First-principles data

* W3NbSe6Te2 (P-6m2, #187): r2SCAN+D3(BJ) V/N 22 Å³ per atom
* α-P3N5 (C2/c, #15): hybrid DFT (HSE06) V/N 12 Å³ per atom [lab value: P3N5 (Imm2): volume = 9.25 Å³/atom (diffraction)]
* AlIn2PAs2 (P3m1, #156), at 1.5 GPa: DFT (r2SCAN) V/N 25 Å³ per atom
* N (Immm), at 1.5 GPa: rev-vdW-DF2 (remark: doubtful: two programs disagree under rev-vdW-DF2) V/N 17 Å³ per atom
* ilmenite-type SnZnO3 (R-3, #148), -0.5% uniaxial strain parallel to [0001]: DFT (r2SCAN) V/N 11 Å³ per atom
* BiBaSeS (R3m, #160): mBEEF V/N 31 Å³ per atom
* ZrHfSiO6 (I4mm, #107): DFT (PBEsol) V/N 10 Å³ per atom
* PtCoTi6 (I4/mmm, #139), (001)-plane biaxial strain: +1%: hybrid DFT (HSE06) V/N 16 Å³ per atom
* Bi2SbS4 (Imma, #74): hybrid DFT (HSE06) V/N 26 Å³ per atom
* TaP (I41md, #109), (100)-plane biaxial strain: +3%: SCAN V/N 16 Å³ per atom
* TiRbPO5 (Pna21, #33): DFT (r2SCAN) V/N 14 Å³ per atom [lab value: volume = 13.91 Å³/atom (293 K, diffraction)]
* GaHg2AuS4 (I-42m, #121): BLYP V/N 26 Å³ per atom
* ordered Si0.75Ge0.25C (Amm2, #38): DFT (LDA) V/N 11 Å³ per atom
* Al6Si5 (R-3c, #167), -1% uniaxial strain parallel to [0001]: DFT (PBEsol) V/N 19 Å³ per atom
* ScLaO2Se (Cmcm, #63): hybrid DFT (HSE06) V/N 18 Å³ per atom
* Au2Mg2Ba (I4/mmm, #139), -0.75% uniaxial strain parallel to [001]: PET-OMAD-S (machine-learned potential) V/N 24 Å³ per atom